First-principles data

AuBiF4 in Cmmm by PBE+D3(BJ) => lattice constant a 7.478 angstrom, length of lattice vector b 8.311 angstrom, cell length c 3.767 angstrom, mass per unit volume 6.837 g/cc, mean nearest-neighbor separation 2.302 angstrom
natisite-type lithium titanium silicate by GGA-PBEsol => lattice constant a 6.434 angstrom, cell length c 4.388 angstrom, mass per unit volume 3.105 g/cc, mean nearest-neighbor separation 1.745 angstrom, shortest Si–X distance (X in the first shell) 1.638 angstrom, longest Si–X distance (X = first-shell neighbor) 1.638 angstrom; vs lab value: a = 6.438, c = 4.4 Å (X-ray powder diffraction)